Calculated properties

PBEsol run on Zr2BeSi2As2 (P-4m2), (111) surface finished: work function = 4.13 eV
r2SCANh run on triclinic Ga₃AlGeTe₄ (P1) finished: heat of formation = -0.43 eV per atom
r2SCAN run on MgScCrS4 (Imma) finished: phonon mean free path at 50% cumulative lattice thermal conductivity at 300 K (BTE, r2SCAN) = 135.3 nm, proportion of heat-carrying phonon scattering due to four-phonon interactions in an r2SCAN BTE calculation at 300 K = 5.6 %
r2SCAN run on monoclinic CuAl₂Si₂As₅ (C2) finished: total magnetic moment per atom = 0.00 μ_B/atom
r2SCAN run on hexagonal lithium borocarbide (LiBC) (P6₃/mmc) finished: static dielectric constant = 15.2 [experimental value: static permittivity 15 (Lorentz-oscillator fit of infrared reflectivity)]
rev-vdW-DF2 run on HfSe (R-3m) finished: V/N = 23.7 Å³/atom
r2SCAN run on rhombohedral LiPd₂Cu₂ (R3̄m) finished: rigidity modulus = 37 GPa, Young's modulus E = 103 GPa
Boltzmann equation in PET-MAD, on a structure that the potential relaxed and DFT didn't run on Ga2SbP (I-42d), temperature: 300 finished: fractional contribution of the wave-like channel to κph at T = 300 K from the BTE using a machine-learning potential (MLP) = 0.53 %, MLIP-BTE ratio of four-phonon to total scattering for heat-conducting modes at T = 300 K = 12.3 %, phonon mean-free-path at a normalised accumulated thermal conductivity of 0.5 at 300 K (Peierls–Boltzmann equation, ML interatomic potential) = 292.1 nm, 300 K lattice thermal conductivity (LTC) along a from the Peierls–Boltzmann equation using a machine-learned potential = 27.44 W m⁻¹ K⁻¹, MLIP-based phonon thermal conductivity in the b direction at 300 K from Boltzmann transport theory = 27.44 W m⁻¹ K⁻¹, phonon thermal conductivity along the c axis at 300 K from the BTE with an ML potential = 23.63 W m⁻¹ K⁻¹